Computed values

We ran r2SCAN+rVV10 on In4BiAs3 [I-42m] and found that its volume is 30.3 Å³/atom.

When PdIn2GeTe5 [P2_1, no. 4] is calculated with r2SCAN+rVV10, the volume is 30.9 Å³/atom.

We ran DFT (r2SCAN) on orthorhombic perovskite magnesium metagermanate and found that its volume is 9.7 Å³/atom. Measurements on MgGeO3 (C2/c) find a volume of 10.88 Å³/atom (293 K, diffraction).

We ran DFT (r2SCAN) on NiSi9 [P6_3/mmc, no. 194] and found that its volume is 20.6 Å³/atom.

When CuMnGeO4 [Pnma, no. 62] is calculated with r2SCAN+U, the volume is 11.6 Å³/atom.

We ran r2SCAN+rVV10 on Nb4P3N [Imm2, no. 44] and found that its volume is 14.6 Å³/atom.

We ran DFT (r2SCAN) on W2ReOs2C [P-6m2, no. 187] and found that its volume is 13.3 Å³/atom.

We ran r2SCAN+rVV10 on Au2SnMoS6 [P1] and found that its volume is 22.7 Å³/atom.

We ran r2SCAN+rVV10 on Ni2OH2 [Cmm2] and found that its volume is 7.9 Å³/atom.

We ran r2SCAN+U on Ca4MgO5 [Pmn21] (no spin) and found that its volume is 13.1 Å³/atom.

When LiCd2AlTe4 [I-4, no. 82] is calculated with hybrid DFT (HSE06), the volume is 32.4 Å³/atom.

We ran DFT (r2SCAN) on Ta7Si [P4/mmm, no. 123] and found that its volume is 17.4 Å³/atom.

When ZrTiVO6 [P2/c, no. 13] is calculated with r2SCAN+U, the volume is 10.4 Å³/atom.

When NdYSc2O6 [P4_2/nmc, no. 137] is calculated with DFT (r2SCAN), the volume is 12.7 Å³/atom.

When Be6Al2O9 [P31m, no. 157] is calculated with hybrid DFT (HSE06), the volume is 7.5 Å³/atom.

When WMo2N6 [R32, no. 155] is calculated with DFT (r2SCAN), the volume is 9.5 Å³/atom.

When HfVO4 [I41/a] is calculated with DFT (r2SCAN), the volume is 10.5 Å³/atom.

We ran DFT (r2SCAN) on HoIr3B [Pm-3m] and found that its volume is 14.7 Å³/atom.

When Be2InSi2N5 [Pna21] is calculated with DFT (r2SCAN), the volume is 9.5 Å³/atom.

We ran DFT (r2SCAN) on RhOF [Pnma] and found that its volume is 11.3 Å³/atom.

We ran r2SCAN+rVV10 on AuAlWO6 [C2/m, no. 12] and found that its volume is 12.3 Å³/atom.

We ran DFT (r2SCAN) on K3Sr5Nb4V4O24 [C2] and found that its volume is 12.3 Å³/atom.

When TmB18C3 [Imma, no. 74] is calculated with DFT (r2SCAN), the volume is 7.5 Å³/atom.

We ran DFT (r2SCAN) on Zr2SiN4 [Fd-3m, no. 227] and found that its volume is 11.8 Å³/atom.

When Ho2Cr2O7 [P1, no. 1] is calculated with r2SCAN+U, the volume is 11.4 Å³/atom.

We ran r2SCAN+rVV10 on Hg3Bi2P4 [Pm] and found that its volume is 24.7 Å³/atom.

When CaTiAs2 [R-3m] is calculated with DFT (r2SCAN), the volume is 21.2 Å³/atom.

When CoAu2Te5 [C2/m, no. 12] is calculated with r2SCAN+rVV10, the volume is 26.2 Å³/atom.

We ran DFT (r2SCAN) on ZrWN2 [C2/m] and found that its volume is 11.1 Å³/atom.

We ran DFT (r2SCAN) on Ca2TaTe4 [P-1] and found that its volume is 31.3 Å³/atom.

We ran DFT (r2SCAN) on Eu3Cu2Se4 [R-3m, no. 166] and found that its volume is 24.1 Å³/atom.

When Ti2TaC2 [P-3m1] is calculated with DFT (PBEsol), the volume is 12.1 Å³/atom.